{"compound": "CsAl3P6O20", "space_group": "Aea2", "method": "HSE06", "theoretical band gap Eg [eV]": 7.5}
{"compound": "Na2HfSnS4", "space_group": "P2/m", "method": "HSE06", "theoretical band gap Eg [eV]": 0.5}
{"compound": "SrCaCuSe3", "space_group": "Cmcm", "method": "HSE06", "theoretical band gap Eg [eV]": 0.0}
{"compound": "PuBe4H12", "space_group": "Im-3", "method": "HSE06", "theoretical band gap Eg [eV]": 3.1}
{"compound": "AuTe2Cl", "space_group": "Cmcm", "method": "HSE06", "theoretical band gap Eg [eV]": 0.0}
{"compound": "Rb4La3PuO8", "space_group": "R-3m", "method": "r²SCAN", "theoretical band gap Eg [eV]": 0.9}
{"compound": "BaRh2B2", "space_group": "I4/mmm", "method": "r²SCAN", "theoretical band gap Eg [eV]": 0.0}
{"compound": "La2ZnGe2", "space_group": "C2/m", "method": "HSE06", "theoretical band gap Eg [eV]": 0.0}
{"compound": "calcium indate", "space_group": "Fd-3m", "lab value": "CaIn2O4 (Pnma): band gap = 3.2 eV (powder, approximate, RuO2-loaded photocatalyst)", "method": "HSE06", "theoretical band gap Eg [eV]": 3.6}
{"compound": "Rb3BaNi2F9", "space_group": "P-3m1", "method": "HSE06", "theoretical band gap Eg [eV]": 6.4}
{"compound": "RbKCuAs", "space_group": "P21/m", "method": "HSE06", "theoretical band gap Eg [eV]": 1.9}
{"compound": "Rb2Ba3I8", "space_group": "C2/m", "method": "r²SCAN+rVV10", "theoretical band gap Eg [eV]": 4.4}
{"compound": "MgCd2F6", "space_group": "P42/mnm", "method": "HSE06", "theoretical band gap Eg [eV]": 5.9}
{"compound": "Na2CaHgF8", "space_group": "P2/m", "method": "HSE06", "theoretical band gap Eg [eV]": 0.9}
{"compound": "Zr2AgAu2", "space_group": "P4/mbm", "method": "r²SCAN", "theoretical band gap Eg [eV]": 0.0}
{"compound": "NaGeNbO5", "space_group": "P21/c", "method": "HSE06", "theoretical band gap Eg [eV]": 4.9}
{"compound": "CuAs2O4", "space_group": "P42/mbc", "method": "HSE06", "theoretical band gap Eg [eV]": 3.5}
{"compound": "CaNb2O3(PO4)2", "space_group": "C2/c", "method": "HSE06", "theoretical band gap Eg [eV]": 4.2}
{"compound": "Sb6O13", "space_group": "Imm2", "method": "HSE06", "theoretical band gap Eg [eV]": 3.2}
{"compound": "ScAsO3", "space_group": "C2/c", "method": "HSE06", "theoretical band gap Eg [eV]": 5.0}
{"compound": "RbCo5S8", "space_group": "C2/m", "method": "HSE06", "theoretical band gap Eg [eV]": 1.3}
{"compound": "Ni14RhAu", "space_group": "Amm2", "method": "r²SCAN", "theoretical band gap Eg [eV]": 0.0}
{"compound": "tetragonal CsPb2Br5", "lab value": "optical gap = 3.4 eV (tetragonal layered, single crystal, UV-vis absorption)", "method": "HSE06", "theoretical band gap Eg [eV]": 3.9}
{"compound": "Ca3Ge(SO4)2(OH)6·3H2O", "space_group": "P63/mmc", "method": "r²SCAN", "theoretical band gap Eg [eV]": 5.5}
{"compound": "PbFCl-type lanthanum fluorosulfide", "lab value": "optical gap = 3.0 eV (tetragonal, PbFCl type, diffuse reflectance)", "method": "GW (G0W0@r²SCAN)", "theoretical band gap Eg [eV]": 3.1}
{"compound": "CsZn5Cl11", "space_group": "C2/m", "method": "HSE06", "theoretical band gap Eg [eV]": 5.3}
{"compound": "NaPaTiO5", "space_group": "C2/c", "method": "HSE06", "theoretical band gap Eg [eV]": 5.4}
{"compound": "La2ScHfP4", "space_group": "P2/m", "method": "r²SCAN", "theoretical band gap Eg [eV]": 0.0}
{"compound": "K6PuO6", "space_group": "R-3", "method": "r²SCAN+U", "theoretical band gap Eg [eV]": 1.4}
{"compound": "TlGaAl2Cl8", "space_group": "P-3m1", "method": "r²SCAN+rVV10", "theoretical band gap Eg [eV]": 4.7}
{"compound": "OsCl2F2", "space_group": "Cmmm", "method": "HSE06", "theoretical band gap Eg [eV]": 2.6}
{"compound": "Ba6Ag3O", "space_group": "Cmc21", "method": "r²SCAN", "theoretical band gap Eg [eV]": 0.0}